beta-InCl by AFQMC => atomization energy per atom 2.986 eV atom⁻¹; vs experimental value: InCl (P213): cohesive energy = 2.95 eV per atom
tetragonal Pt₄Ni (I4/m) by hybrid DFT (HSE06) => magnetic moment 0.53 Bohr magnetons per atom
Rb2FCl (R-3m) by hybrid DFT (HSE06) => volumetric mass density 3.192 g cm⁻³, average nearest-neighbour interatomic distance 3.014 Å, unit cell dimension a 4.331 Å, cell parameter along the c axis 21.65 Å, average distance from the Rb site to its 6 nearest neighbors 3.091 Å
tetragonal In₂Ga₂BAs₅ (I4̄m2) by PET-OMAD-S (machine-learned potential) (remark: without LO-TO splitting) => ω_max(Γ) 522 cm⁻¹
tetragonal BaAgAl₃ (I4mm) by MS1 => electronic DOS in a window of about ±0.2 eV centered on the Fermi energy 0.440 states/eV per atom
orthorhombic Cd₂BeSeTe₂ (Imm2) by revTPSS => orientationally averaged effective hole mass (harmonic average) 0.227 m₀
cubic HfFeIrZn (F4̄3m) by r2SCAN+rVV10 => average volume per atom 14.9 A^3/atom
hexagonal Hf₂TiN (P6₃/mmc) by DFT (LDA) => average volume per atom 15.4 A^3/atom
tetragonal V₃Se₂ (I4/mmm) by DFT (r2SCAN) (remark: doubtful: it includes the strain energy of another functional's geometry) => formation enthalpy -0.61 eV atom⁻¹
Sr2ZnAl (R3m) by PET-OMat-S (machine-learned potential) => bulk modulus B 24 GPa
orthorhombic PdCu₃ (Cmcm) by DFT (LDA) => theoretical energy band gap 0.00 eV; vs experimental value: PdCu3 (Fm-3m): band gap = 0 eV (a metal, no gap)
monoclinic GaAlO₃ (Cm) by hybrid DFT (HSE06) => theoretical energy band gap 4.97 eV; vs experimental value: GaAlO3 (alloy, R-3c): band gap = 6.45 eV (film, XPS energy-loss onset)
ceria (CeO2) (Fm-3m), -0.8% biaxial strain in the (001) plane by PET-OMat-S (machine-learned potential) => average volume per atom 13.4 A^3/atom; vs experimental value: unstrained CeO2 (Fm-3m): volume = 13.19 Å³/atom (295 K, diffraction)
monoclinic Bi₂Sb₂SeSTe₄ (P2/m) by LDA (VWN) (remark: doubtful: the gap is so narrow that the bands may be crossed or inverted) => theoretical direct gap Eg,dir 0.076 eV
rhombohedral CdInPS (R3m) by PET-OMAD-S (machine-learned potential) (remark: without LO-TO splitting) => ω_max(Γ) 312 cm⁻¹
α-ThSi2-type LaGe₂ by PET-MAD-S 1.6 (machine-learned potential) => wavenumber of the lowest-lying optical phonon at the Brillouin zone centre (negative if imaginary) -28.52 cm⁻¹